Computed values

triclinic SiGeN₂O (P1)
functional: HSE
largest Si–ligand distance in the first coordination shell: 1.747 Å

tetragonal Ga₂AlBN₄ (P4̄2m), biaxially strained by +0.75% in the (001) plane
functional: r²SCAN
V/N: 9.7 A^3/atom

LaIrPt (Imma), on the lattice of LaIrNi
functional: r²SCAN
total EPC strength λ: 0.448
electron mean free path at 300 K: 4.297 nm

TaSi2C3 (I-4m2)
functional: GGA-PBEsol
V/N: 11.6 A^3/atom

hexagonal NiSn (P6₃/mmc)
functional: r²SCAN
remark: without LO-TO splitting
highest optical phonon frequency at Γ: 257 1/cm

Sr2BiTaO6 (Fm-3m)
functional: r²SCAN
ΔEf: -2.65 eV atom⁻¹

tetragonal ordered BaZr₀.₅Ti₀.₅N₂ (I4̄)
functional: r²SCAN
static dielectric constant κ: 19.6

orthorhombic ordered Cs₀.₅K₀.₅MgSb₀.₅As₀.₅ (Imm2)
functional: HSE
ΔEf: -0.71 eV atom⁻¹

orthorhombic In₂GaAs₃ (Cmc2₁)
functional: GGA-PBEsol
ΔEf: -0.21 eV atom⁻¹

cubic PdMn₇ (Fm3̄m)
functional: MVS
remark: doubtful
DOS within ~0.2 eV of EF: 0.775 states/eV per atom
spin polarization near the Fermi level: -10.75 %
maximum spin magnetic moment on a single atom: 3.259 μB

trigonal Al₆P₃AsSb₂ (P3m1), under uniaxial strain of +0.5% in the [0001] direction
functional: GGA-PBEsol
remark: doubtful: the gap is so narrow that the bands may be crossed or inverted
theoretical energy gap: 0.08 eV

cubic NbPt₃ (Pm3̄m)
functional: HSE
ΔEf: -0.63 eV atom⁻¹

stannite Ag₂CoSnS₄, biaxially strained by -0.8% in the (100) plane
functional: GGA-PBEsol
largest normal-mode wavenumber at the simulation cell's Brillouin-zone center: 328.6 1/cm
maximum spin magnetic moment on a single atom: 1.900 μB
ΔE vs. the undeformed cell: 0.431 meV per atom
average in-plane stress (tensile positive): -0.408 GPa

tetragonal Cs₂Ca₂AsBi (P4mm)
functional: r²SCAN
remark: doubtful: two programs disagree under PBEsol
hole eff. mass (directional harmonic avg.): 1.365 m0

tetragonal SrPd₂SnP (I4mm)
functional: r²SCAN
ρ: 7.255 g cm⁻³
mean NN distance: 2.667 Å
lattice constant a: 4.456 Å
unit-cell parameter c: 10.38 Å
mean bond length between the Sn site and its 5 nearest neighbours: 2.667 Å

tetragonal MoNi₄ (I4/m)
functional: HISS
theoretical energy gap: 0.00 eV
experimental value: band gap 0 eV (metallic, no gap)

hexagonal SrHOBr (P6₃mc), in the unit cell of SrHOCl
functional: DD-r2SCANH
theoretical direct band gap: 7.888 eV

monoclinic PdCu (C2/m)
functional: r²SCAN
ρ: 10.64 g cm⁻³
mean NN distance: 2.563 Å
lattice constant a: 8.985 Å
cell length b: 2.763 Å
unit-cell parameter c: 4.434 Å
conventional unit-cell parameter β: 105.5 deg

manganese aluminium boride MAB phase (Cmmm), (001) biaxial strain, ε∥ = +3%, ε⊥ = 0
functional: r²SCAN
mean NN distance: 2.038 Å
minimum first-shell coordination distance d_min of B: 1.774 Å
largest B–ligand distance in the first coordination shell: 1.774 Å

orthorhombic BeCd₃SeTe₃ (Amm2)
functional: mBEEF
hole eff. mass (directional harmonic avg.): 0.273 m0

trigonal Sn₂GeSi₉ (P3m1), under uniaxial strain of -1.2% in the [0001] direction
functional: HSE
ΔE vs. the undeformed cell: 1.892 meV per atom
stress along the uniaxial loading direction (positive for tension): -2.259 GPa

tetragonal ZrNb₂Al₂ (P4/mbm)
functional: HSE
lowest optical phonon frequency at Γ (imaginary shown as negative): 118.6 1/cm

trigonal Zn₂LaS₃ (P3̄m1)
functional: WC
DOS within ~0.2 eV of EF: 0.341 states/eV per atom

cubic perovskite strontium ferrate(IV)
functional: r²SCAN
DOS within ~0.4 eV of EF: 0.162 states/eV per atom
spin polarization near the Fermi level: 11.48 %
largest normal-mode wavenumber at the simulation cell's Brillouin-zone center: 535.3 1/cm
maximum spin magnetic moment on a single atom: 3.309 μB
experimental value: ordered moment 2.96 μB (for Fe, at 2 K, by neutron diffraction, on a single crystal)